| Formula | Symmetry | System | experimental value | Method | Result |
|---|---|---|---|---|---|
| InP | Cmc2₁ | - | InP (cubic, F-43m): density 4.79 g/cm³ | PBE | lattice parameter along the a axis 4.199 Å; cell length b 7.270 Å; unit-cell edge length c 6.889 Å; D_calc 4.605 g/cm3; mean nearest-neighbor separation 2.573 Å; average distance from P to its 4 nearest neighbors 2.575 Å |
| YAlN2 | R-3m | Hg substituting for Y, 1 in 7 | - | r2SCAN | lattice parameter along the a axis 3.173 Å; unit-cell edge length c 15.60 Å; doped-site bond distance d_avg, averaged over the 6 nearest neighbours 2.408 Å; volume change per atom -0.612 % |
| TiSiC₂ | P3m1 | - | - | r2SCAN | lattice parameter along the a axis 3.184 Å; unit-cell edge length c 21.34 Å |
| CaCl₂ | Fm3̄m | - | - | r2SCAN | lattice parameter along the a axis 6.704 Å |
| D019 MgCd₃ | P6₃/mmc | Hg_Cd defect, site fraction 1/18 | - | PBE | lattice parameter along the a axis 6.286 Å; unit-cell edge length c 5.120 Å; doped-site bond distance d_avg, averaged over the 12 nearest neighbours 3.144 Å; volume change per atom 0.133 % |
| GeBiSbTe₄ | R3m | - | - | r²SCAN+rVV10 | lattice parameter along the a axis 4.297 Å; unit-cell edge length c 41.79 Å; D_calc 6.810 g/cm3; mean nearest-neighbor separation 3.008 Å; average interlayer spacing 13.93 Å |
| Pb2MgSeTe2 | I4mm | - | - | r2SCAN | lattice parameter along the a axis 4.437 Å; unit-cell edge length c 18.55 Å; D_calc 7.029 g/cm3; mean nearest-neighbor separation 2.947 Å; shortest interatomic distance 2.694 Å |
| Al₄PAs₂Sb | P3m1 | - | - | r2SCAN | lattice parameter along the a axis 4.053 Å; unit-cell edge length c 13.38 Å; D_calc 3.581 g/cm3; mean nearest-neighbor separation 2.456 Å; shortest interatomic distance 2.384 Å |
| TaWCo₃Cu | R3m | - | - | LDA | lattice parameter along the a axis 4.687 Å; unit-cell edge length c 11.23 Å |
| Ti3S5Se | P3m1 | As substituting for S (site 2 of 5), 1 in 20 | - | PBE+D3(BJ) | lattice parameter along the a axis 3.375 Å; unit-cell edge length c 16.75 Å; doped-site bond distance d_avg, averaged over the 3 nearest neighbours 2.585 Å; volume change per atom -0.338 % |
| ZrZn₂Al | P4/mmm | Cd_Al defect, x_Cd = 25% | - | PBEsol | lattice parameter along the a axis 4.049 Å; unit-cell edge length c 4.041 Å; doped-site bond distance d_avg, averaged over the 12 nearest neighbours 2.894 Å; volume change per atom 2.078 % |
| TiNb₇N₈ | Pmm2 | Ta_Nb defect (site 5 of 5), x_Ta = 14.3% | - | r2SCAN | lattice parameter along the a axis 2.963 Å; cell length b 11.06 Å; unit-cell edge length c 5.136 Å; doped-site bond distance d_avg, averaged over the 6 nearest neighbours 2.198 Å; volume change per atom -0.011 % |
| Cd3Zn3TeS2Se3 | P31m | - | - | PBE | lattice parameter along the a axis 7.260 Å; unit-cell edge length c 6.906 Å; D_calc 5.068 g/cm3; mean nearest-neighbor separation 2.491 Å; shortest interatomic distance 2.364 Å |
| Ta₄W₂CN₅ | Pm | - | - | r2SCAN | lattice parameter along the a axis 5.237 Å; cell length b 2.901 Å; unit-cell edge length c 8.952 Å |
| SrScB₄C₄ | P4/m | - | - | PBEsol | lattice parameter along the a axis 5.339 Å; unit-cell edge length c 3.569 Å |
| CsCNS | Pnma | Ga_C defect, site fraction 1/8 | - | r2SCAN | lattice parameter along the a axis 8.392 Å; cell length b 6.254 Å; unit-cell edge length c 8.336 Å; average distance from the dopant atom to the nearest neighboring atom 1.778 Å; volume change per atom 2.245 % |
| BaTiO₃ | Amm2 | Cl_O defect (next to 2 Ti), x_Cl = 8.33% | - | PBEsol | lattice parameter along the a axis 4.256 Å; cell length b 5.621 Å; unit-cell edge length c 5.621 Å; doped-site bond distance d_avg, averaged over the 2 nearest neighbours 2.363 Å; volume change per atom 6.024 % |
| CuMgS₂ | C2/m | - | - | PBEsol | lattice parameter along the a axis 6.889 Å; cell length b 3.401 Å; unit-cell edge length c 5.974 Å; D_calc 3.735 g/cm3; mean nearest-neighbor separation 2.362 Å; conventional unit cell angle β 105.1 degrees |
| TiZr | Pmmn | - | - | PBEsol | lattice parameter along the a axis 3.041 Å; cell length b 4.879 Å; unit-cell edge length c 5.295 Å; D_calc 5.880 g/cm3; mean nearest-neighbor separation 2.972 Å; shortest interatomic distance 2.972 Å |
| In₂GaTe₄ | P3m1 | - | - | PBE+D3(BJ) | lattice parameter along the a axis 4.321 Å; unit-cell edge length c 14.30 Å; D_calc 5.813 g/cm3; mean nearest-neighbor separation 2.781 Å; average interlayer spacing 14.30 Å |
| AlNbO₄ | Cmmm | +2% (001) epitaxial strain, {001} in tetragonal indexing | - | PBE | lattice parameter along the a axis 6.561 Å; cell length b 6.717 Å; unit-cell edge length c 2.967 Å |
| Hf₂TiS₆ | C2/m | - | - | PBE+D3(BJ) | lattice parameter along the a axis 12.92 Å; cell length b 3.529 Å; unit-cell edge length c 8.344 Å; D_calc 5.394 g/cm3; mean nearest-neighbor separation 2.472 Å; conventional unit cell angle β 104.8 degrees |
| HgS | P6₃mc | As_S defect (site 1 of 3), site fraction 1/18 | - | PBEsol | lattice parameter along the a axis 4.169 Å; unit-cell edge length c 20.41 Å; doped-site bond distance d_avg, averaged over the 4 nearest neighbours 2.546 Å; volume change per atom 0.515 % |
| TaS2 | R-3m | P substituting for S (site 1 of 2), 1 in 16 | - | PBE+D3(BJ) | lattice parameter along the a axis 3.337 Å; unit-cell edge length c 35.11 Å; doped-site bond distance d_avg, averaged over the 3 nearest neighbours 2.463 Å; volume change per atom -0.168 % |
| YB₆ | Pm3̄m | - | a = 4.1 Å (single crystal, X-ray diffraction) | PBE | lattice parameter along the a axis 4.098 Å |
| Ga₅AlSb₆ | P3m1 | Te_Sb defect (site 6 of 6), site fraction 1/18 | - | r2SCAN | lattice parameter along the a axis 4.379 Å; unit-cell edge length c 21.19 Å; doped-site bond distance d_avg, averaged over the 4 nearest neighbours 2.765 Å; volume change per atom 1.333 % |
| Al₄SbAs₃ | P4̄2m | Si_Al defect, 12.5% Si doping, +1.5% biaxial strain in the (001) plane | - | PBEsol | lattice parameter along the a axis 5.891 Å; unit-cell edge length c 5.664 Å; doped-site bond distance d_avg, averaged over the 4 nearest neighbours 2.504 Å; volume change per atom -0.625 % |
| VMoC | Cm | Nb_V defect, 25% Nb doping, +1% biaxial strain in the (112̄0) plane | - | PBE | lattice parameter along the a axis 5.217 Å; cell length b 3.015 Å; unit-cell edge length c 4.622 Å; doped-site bond distance d_avg, averaged over the 3 nearest neighbours 2.133 Å; volume change per atom 1.696 % |
| Pb₂CuTeO₆ | I4/m | N_O defect (1-fold site), site fraction 1/30 | - | r2SCAN | lattice parameter along the a axis 5.405 Å; unit-cell edge length c 8.980 Å; average distance from the dopant atom to the nearest neighboring atom 1.993 Å; volume change per atom 1.278 % |
| AgAuF₄ | I4/mcm | - | a = 5.791, c = 10.817 Å (synchrotron powder XRD) | LDA | lattice parameter along the a axis 5.523 Å; unit-cell edge length c 10.59 Å |
| AgCuAu₃Sn₃ | Pm | Cd_Au defect (site 3 of 3), x_Cd = 16.7% | - | PBE | lattice parameter along the a axis 5.532 Å; cell length b 4.383 Å; unit-cell edge length c 7.378 Å; doped-site bond distance d_avg, averaged over the 8 nearest neighbours 2.907 Å; volume change per atom 1.628 % |
| HfZrCN | P3m1 | - | - | PBE | lattice parameter along the a axis 3.218 Å; unit-cell edge length c 5.540 Å; D_calc 9.882 g/cm3; mean nearest-neighbor separation 2.306 Å; average distance from Hf to its 6 nearest neighbors 2.308 Å |